How well do first-principles methods describe Pd2ZrIn (Fm-3m)?

### Lattice constant a
| source | value | notes |
|---|---|---|
| SCAN | 6.558 Å | calculated |
| optB86b-vdW | 6.574 Å | calculated |
| RPBE | 6.682 Å | calculated |
| DFT-PBEsol | 6.532 Å | calculated |
| DFT (LDA) | 6.475 Å | calculated |
| revPBE | 6.666 Å | calculated |
| PBE0 | 6.575 Å | calculated |
| DFT-PBE | 6.627 Å | calculated |
| AM05 | 6.528 Å | calculated |
| DFT-HSE06 | 6.576 Å | calculated |
| HSE06+D3 | 6.469 Å | calculated |
| DFT-r2SCAN | 6.581 Å | calculated |
| PBE+D3 | 6.546 Å | calculated |
| LAK | 6.707 Å | calculated |
| lab | 6.536 Å | polycrystal, powder XRD |

### Band gap
| source | value | notes |
|---|---|---|
| HSE12 | 0.00 eV | calculated |
| DFT-HSE06 | 0.00 eV | calculated |
| sX-LDA | 0.00 eV | calculated |
| optB88-vdW | 0.00 eV | calculated |
| TM | 0.00 eV | calculated |
| MS-PBEl | 0.00 eV | calculated |
| DFT (LDA) | 0.00 eV | calculated |
| DFT-PBEsol | 0.00 eV | calculated |
| MS-B86bl | 0.00 eV | calculated |
| DFT-PBE | 0.00 eV | calculated |
| DFT-r2SCAN | 0.00 eV | calculated |
| revTPSS | 0.00 eV | calculated |
| MS2 | 0.00 eV | calculated |
| WC | 0.00 eV | calculated |
| lab | 0 eV | Heusler, a metal, no gap |

### Debye temperature
| source | value | notes |
|---|---|---|
| DFT-PBEsol | 253.6 K | calculated |
| DFT-r2SCAN | 253.8 K | calculated |
| PET-OMAD-S (machine-learned potential) | 247.1 K | calculated |
| WC | 264.1 K | calculated |
| SevenNet-l3i5 (machine-learned potential) | 215.3 K | calculated |
| lab | 236 K | Heusler, ceramic, calorimetric, specific heat |
| lab | 221 K | polycrystal, calorimetric, T^3 term of low-temperature heat capacity in 5 kOe |